tetragonal AgCl2Cs | HSE06 under pressure (with r2SCAN+rVV10's cells and pressures) | change in the lowest direct HSE06 energy gap per unit volumetric strain -2.16 eV
AlBS3 (space group C2/m, #12) | r2SCAN+rVV10 | magnetic moment per atom 0.0 μ_B/atom
cubic perovskite CsF3Mg | r2SCAN+rVV10 | density 4.90 g cm⁻³ | energy above the convex hull of competing phases 36 meV/atom | E_coh per atom 4.57 eV per atom
F3O3PTi (space group P-1, #2) | r2SCAN+rVV10 | density 2.94 g cm⁻³ | energy above the convex hull of competing phases 16 meV/atom | E_coh per atom 5.53 eV per atom
SrMnGe (space group Amm2) | r²SCAN (remark: the magnetic order is undecided) | magnetic moment per atom 0.5 μ_B/atom
Gd-Lu-Pt compound Gd2LuPt2 (space group R-3, #148) | r²SCAN | enthalpy of formation -1.1 eV per atom
Zr-Co-Be compound ZrCo2Be (space group R-3m, #166) | GGA-PBE | density 6.79 g cm⁻³ | energy above the convex hull of competing phases 150 meV/atom | E_coh per atom 5.16 eV per atom | density of states at the Fermi level 1.26 per eV per atom
elpasolite F6FeNaRb2 | GGA-PBE | density 3.76 g cm⁻³ | energy above the convex hull of competing phases -35 meV/atom | E_coh per atom 4.07 eV per atom
Na-Cu-Bi compound Na2CuBi (space group Cmcm, #63) | HSE | computed band gap Eg 0.9 eV
Cs2GeN2 (space group C2/m, #12), NSP calculation | r2SCAN+rVV10 | density 5.20 g cm⁻³ | E_coh per atom 3.26 eV per atom
praseodymium iron boride (PrFeB4) (space group Cmmm, #65) | GGA-PBE | bulk modulus B 185 GPa
CsTiTe2 (space group R-3m), no spin | r²SCAN | enthalpy of formation -1.0 eV per atom
LaAgOSe (space group P4/nmm) | r2SCAN+D4 | magnetic moment per atom 0.0 μ_B/atom
Cd3PoTe3Tl2 (space group P21/m, #11) | HSE | computed smallest direct gap 1.12 eV
rubidium cobalt iodide (Rb2CoI4) (space group P21/m, #11) | r2SCAN+U | cell volume per atom 45 Å3/atom [experimental value: volume 43.51 Å³/atom (diffraction)]
HfCo3B2 (space group R-3m) | GGA-PBE | enthalpy of formation -0.6 eV per atom